Within r2SCAN, HfTiVN3 in P3m1 is found to have an average volume per atom of 10 Å³ per atom.
Within PBEsol, cubic ScGaN2 in Fd-3m is found to have an average volume per atom of 10 Å³ per atom.
Within CHGNet 0.3.0 (machine-learned potential), calcite-type ScBO3 in R-3c (+2% biaxial strain in the (11-20) plane) is found to have an average volume per atom of 11 Å³ per atom. Experiment gives unstrained ScBO3 (R-3c) a volume of 9.93 Å³/atom (diffraction).
Within PBE+U, tetragonal LiFe2BiO4 in P4/nmm is found to have an average volume per atom of 14 Å³ per atom.
Within LDA, hexagonal NbMoS4 in P-6m2 is found to have an average volume per atom of 18 Å³ per atom.
spinel Co3S4 was studied in PBE, where its average volume per atom equals 14 Å³ per atom. Experiment gives it a volume of 14.84 Å³/atom (diffraction).
InGaAlN3 in P3m1 was studied in PBE, where its average volume per atom equals 13 Å³ per atom.
orthorhombic Ga2AlSb3 in Imm2 was studied in MACE-MPA-0 (machine-learned potential), where its average volume per atom equals 30 Å³ per atom.
Within r2SCAN, tetragonal CaZn3O4 in I-42m (+1% uniaxial strain along [100]) is found to have an average volume per atom of 13 Å³ per atom.
orthorhombic Ta2NbSi6 in C222 was studied in revTPSS, where its average volume per atom equals 14 Å³ per atom.
Within Tersoff (force field), orthorhombic tridymite (SiO2) in C2221 (+1% uniaxial strain along [010]) is found to have an average volume per atom of 16 Å³ per atom. In experiments on unstrained SiO2 (C2221), the volume is 15.08 Å³/atom (diffraction).
trigonal GePb2 in P-3m1 was studied in PET-OMat-S (machine-learned potential), where its average volume per atom equals 37 Å³ per atom.